| crystal | space group | system | theory | remark | result | measured |
|---|---|---|---|---|---|---|
| trigonal In2 Te1 | No. 164 | - | r²SCAN | doubtful | mean Fermi velocity 7.426 10⁵ m/s | - |
| monoclinic Hf3 O8 Ti1 | No. 12 | - | RS-DDH | - | calculated smallest direct gap 4.500 eV | - |
| tetragonal In1 Sb1 | No. 141 | - | AM05 | - | calculated band gap 0.00 eV | In1 Sb1 (F-43m): band gap 0.16 eV |
| wurtzite GaN | No. 186 | +3% equibiaxial strain in (10-10), other strain components zero | GAM | - | energy relative to the unstrained cell 22.91 meV/atom; mean in-plane stress, positive in tension 9.751 GPa | - |
| K2Li3I5 | C2/m | - | HSE06 | - | lattice constant a 15.64 Å; lattice constant b 4.575 Å; lattice constant c 11.10 Å; density 3.453 g/cm³; mean distance to the nearest neighbour 2.949 Å; β of the conventional cell 117.3 ° | - |
| hexagonal In1 K1 O2 | No. 194 | - | r²SCAN | - | lattice constant a 3.305 Å; lattice constant c 12.23 Å; density 5.337 g/cm³; mean distance to the nearest neighbour 2.343 Å | - |
| triclinic Na2 Rb2 S3 Se1 Zr1 | No. 1 | - | r²SCAN | - | lattice constant a 6.815 Å; lattice constant b 6.894 Å; lattice constant c 7.526 Å; density 2.497 g/cm³; mean distance to the nearest neighbour 2.701 Å; mean distance from Rb to its 4 nearest neighbours 3.434 Å | - |
| hexagonal Al1 Au1 Nb1 | No. 187 | - | r²SCAN+rVV10 | - | formation energy -0.29 eV/atom | - |